When CdZn4Se5 [R3m] is calculated with HSE06, the theoretical E<sub>g</sub>^dir is 1.940 eV. In experiments on Cd0.2Zn0.8Se (alloy, zincblende, F-43m), the band gap is 2.37 eV (film, 300 K, spectroscopic ellipsometry).
We ran LDA on Rb2NaGaI4 [P2/m] (at 4 GPa) and found that its theoretical E<sub>g</sub>^dir is 2.591 eV.
When MgHfN2 [I41/amd] is calculated with r2SCAN, the theoretical E<sub>g</sub>^dir is 1.192 eV.
We ran HSE06 on CoBiS [Pmn21] (remark: doubtful) and found that its theoretical E<sub>g</sub>^dir is 0.539 eV.
We ran rVV10 on monoclinic YClBr<sub>2</sub> [#12] ((001) plane strained biaxially by +2.25%, remaining dimensions unchanged) and found that its theoretical E<sub>g</sub>^dir is 3.694 eV.
When tetragonal CaZrV<sub>2</sub>O<sub>8</sub> [#119] is calculated with DD-r²SCANH+SOC, the theoretical E<sub>g</sub>^dir is 4.842 eV.
When triclinic CdInAlSe<sub>3</sub>Te [#1] is calculated with r2SCAN, the theoretical E<sub>g</sub>^dir is 1.754 eV.
We ran HSE06 on tetragonal Au<sub>2</sub>ZnSiTe<sub>4</sub> [#82] (lattice fixed to that of Ag<sub>2</sub>ZnSiTe<sub>4</sub>) and found that its theoretical E<sub>g</sub>^dir is 0.512 eV.
We ran LDA on rhombohedral thallium hexafluorophosphate [#166] and found that its theoretical E<sub>g</sub>^dir is 5.717 eV.
We ran HSE06 on chalcopyrite zinc germanium phosphide ((001) plane strained biaxially by +3.6%, remaining dimensions unchanged) and found that its theoretical E<sub>g</sub>^dir is 1.789 eV. Measurements on unstrained ZnGeP2 (chalcopyrite, I-42d) find a smallest direct gap of 2.34 eV (298 K, at Gamma).
When orthorhombic KLi<sub>2</sub>Sb [#59] (lattice fixed to that of KLi<sub>2</sub>As) is calculated with HSE06, the theoretical E<sub>g</sub>^dir is 1.536 eV.
When tetragonal ordered SrTe<sub>0.2</sub>Se<sub>0.8</sub> [#139] (at 1 GPa) is calculated with AM05, the theoretical E<sub>g</sub>^dir is 1.901 eV.